PBE+D3(BJ) run on monoclinic indium monoselenide (C2/m), ultrathin sheet, 2 layers finished: electron affinity = 4.0 eV; vs observed: InSe (layered, R3m): electron affinity 4.45 eV (few layers)
DFT-LDA run on 2H-tungsten ditelluride finished: V/N = 24 Å3/atom
PBE+D3(BJ) run on WMoS₄ (P3̄m1), neutral native S interstitial, 48-atom cell, from the pure elements finished: formation energy = 2.3 eV
MACE-MPA-0 (machine-learned potential) run on baddeleyite-type NbNO (P21/c), (001) surface, 10.3 Å film finished: surface energy per unit area = 1.1 J/m^2
DFT (r2SCAN) run on fluorite-type SrCl2 (Fm-3m), Se substituting for Cl, 12.5% Se finished: M_tot per cell = 1 Bohr magnetons, maximum site-projected spin moment = 0.467 Bohr magnetons
SevenNet-0 (machine-learned potential) run on ZrTiO4 (Pmc21), neutral O vacancy (next to 1 Ti and 2 Zr), 24-atom cell, from the pure elements finished: formation energy = 5.8 eV
DFT (r2SCAN) run on VF4, O substituting for F (1-fold site) in a sheet, 12.5% O finished: electron affinity = 7.4 eV
MACE-MPA-0 (machine-learned potential) run on Hf₄Te₇Se, ultrathin sheet (remark: doubtful: the cell and its end members may not have kept one structure) finished: mixing energy relative to isostructural HfSe₂ and HfTe₂ sheets = -0.337 meV/atom
DFT (PBE) run on fcc silver, substitutional Pt, 1 in 27 finished: lattice parameter a = 4.135 angstrom, average distance from the impurity site to the 12 nearest atoms = 2.907 angstrom, per-atom volume change ΔV/V0 = -0.819 %
DFT (r2SCAN) run on Co2PdNi3 (P3m1), under -3% of biaxial strain in the (0001) plane finished: N(E) within ~0.4 eV of EF = 0.969 states/eV per atom, spin polarization near EF = -70.36 %, maximum site-projected spin moment = 1.953 Bohr magnetons
DFT (r2SCAN) run on TaNbTeSe₇ (P1) finished: enthalpy of formation = -0.5 eV/atom
PBE+D3(BJ) run on rock-salt SrO (Fm-3m) finished: hole eff. mass (directional harmonic avg.) = 0.866 m_0